Simulation summary

crystal & space group & theory & remark & calculated electronic band gap [eV] & lab value \\
\hline
Ho$_{2}$CoGe$_{6}$ & No. 64 & r²SCAN & 4f levels left out & 0.00 & - \\
GaVO$_{4}$ & No. 63 & HSE06 & - & 4.76 & - \\
NaCr4Ru(CO)20(C2HNF2)3(CN)F2 & P1 & HSE06 & - & 2.31 & - \\
CaSnTe$_{2}$ & No. 227 & r2SCAN+rVV10 & - & 1.82 & - \\
YSc$_{7}$V$_{8}$O$_{32}$ & No. 121 & HSE06 & - & 4.28 & - \\
La4C9 & I-43d & HSE06 & - & 1.10 & - \\
TlSe-type TlInS$_{2}$ & - & HSE06 & - & 1.40 & TlInS2 (layered, C2/c): band gap = 2.28 eV (fundamental absorption edge) \\
Na$_{3}$AsSe$_{3}$ & No. 198 & HSE06 & - & 2.83 & - \\
ZnSO$_{4}$ & No. 62 & DD-r2SCANH with spin-orbit coupling & - & 8.48 & - \\
V2W3O14 & R-3m & r2SCAN+U+rVV10 & - & 2.58 & - \\
Mg12TeS11 & P21/m & an optimally tuned hybrid with spin-orbit coupling & - & 2.29 & - \\
CsN$_{16}$Si$_{8}$Ta$_{4}$ & P-6m2 & r2SCAN+rVV10 & - & 0.08 & - \\